Calculated properties

Q: What does PET-OMat-S+D3(BJ) (machine-learned potential) give for In2GaN3 [P-3m1] (-1.5% uniaxial strain along [0001])?
A: The volume is 12 Å³ per atom.

Task: estimate the r2SCAN+SOC result for Mg3Hg3S4Te2 [P3m1].
Answer: volume 28 Å³ per atom

Task: estimate the HSE06 result for Pb2ScNbO6 [Fm-3m] (on the lattice of Pb2AlNbO6).
Answer: calculated band gap 3.6 eV
Experiment gives unstrained Pb2ScNbO6 (alloy, Pm-3m) a band gap of 3.2 eV (optical absorption edge).

Q: What does optB88-vdW give for Hf2TaSe3Te3 [P3m1] (-3% biaxial strain in the (0001) plane)?
A: The calculated band gap is 0.0 eV.

Task: estimate the LDA result for CoCu8 [I4/mmm].
Answer: net moment 0.1 μB per atom

Q: What does PBEsol give for W2VSi6 [C222]?
A: The bulk modulus is 219 GPa.

Q: What does r2SCAN+D4 give for RbAuSe2O8 [P-1] (remark: doubtful)?
A: The mean electron mass is 3.48 electron masses.

Q: What does r2SCAN give for CrVO4-type indium phosphate?
A: The density is 4.745 g/cm³, the mean distance to the nearest neighbour is 1.628 Å, the lattice constant a is 6.588 Å, the lattice constant b is 6.952 Å, the lattice constant c is 6.412 Å and the mean distance from the In site to its 8 nearest neighbours is 2.419 Å.
In experiments on it, the density is 4.9 g/cm³ (orthorhombic, 298 K) and a = 5.321, b = 8.01, c = 6.795 Å (powder, X-ray diffraction, on the paper's own axes).

Task: estimate the r2SCAN result for Ba2SrAs2 [P-3m1].
Answer: lowest optical phonon at the zone centre (negative if imaginary) 70.36 cm⁻¹

Q: What does r2SCAN give for BaGe2I6 [R-3m]?
A: The calculated band gap is 2.0 eV.

Q: What does r2SCAN give for AlB2P2As [I-4m2] (remark: doubtful)?
A: The mean electron mass is 0.35 electron masses.

Q: What does HSE06 give for cubic perovskite rubidium calcium chloride?
A: The calculated band gap is 6.3 eV.

Task: estimate the r2SCAN result for silver (+3% biaxial strain in the (111) plane, other dimensions held).
Answer: mean distance to the nearest neighbour 2.932 Å, shortest distance from Ag to its first shell of neighbours 2.932 Å and longest distance from Ag to its first shell of neighbours 2.989 Å

Q: What does PBEsol give for PdNi2Ge4 [R-3m]?
A: The bulk modulus is 138 GPa.

Q: What does r2SCAN0 give for ZrMn2O6 [P-31m] (at 2.5 GPa) (remark: not the ground state)?
A: The calculated band gap is 4.6 eV.

Q: What does BEEF-vdW give for RhCo4 [I4/m]?
A: The calculated band gap is 0.0 eV.